Calculated properties

CHGNet 0.3.0 (machine-learned potential) run on In₂AlAs₂Sb (Imm2), +2% uniaxial strain along [001] finished: volume = 29.5 Å³ per atom
DFT (PBEsol) run on indium vanadate (InVO₄) (I4₁/a), +1.5% uniaxial strain along [110] finished: volume = 10.9 Å³ per atom [experiment: unstrained InVO4 (Cmcm): volume 13.53 Å³/atom (diffraction)]
WC run on ordered Mg₀.₇₅Cd₀.₂₅O (Pm3̄m), -1% biaxial strain in the (110) plane finished: volume = 10.6 Å³ per atom
DFT (r2SCAN) run on Y2InGaO6 (P-6m2) finished: volume = 13.3 Å³ per atom
SevenNet-0 (machine-learned potential) run on YSc₇N₈ (Cmmm) finished: volume = 11.9 Å³ per atom
GFN1-xTB (tight binding) run on InGaAlP₃ (C222₁) finished: volume = 23.1 Å³ per atom
DFT (r2SCAN) run on niobium monoxide (NbO) (Pm3̄m), -1% biaxial strain in the (001) plane finished: volume = 12.3 Å³ per atom [experiment: unstrained NbO (Pm-3m): volume 12.44 Å³/atom (diffraction)]
DFT (PBEsol) run on In4Ga3As7 (R3m), -3% biaxial strain in the (0001) plane finished: volume = 24.7 Å³ per atom
PBE+D3 run on In₂GaAs₃ (Cm) finished: volume = 27.3 Å³ per atom
MACE-MPA-0 (machine-learned potential) run on ZrTi3S8 (C222) finished: volume = 21.1 Å³ per atom
DFT (r2SCAN) run on Cu₃Al (Pmmm) finished: volume = 12.2 Å³ per atom
Stillinger-Weber (force field) run on 2H-zinc selenide finished: volume = 22.8 Å³ per atom [experiment: volume 22.39 Å³/atom (diffraction)]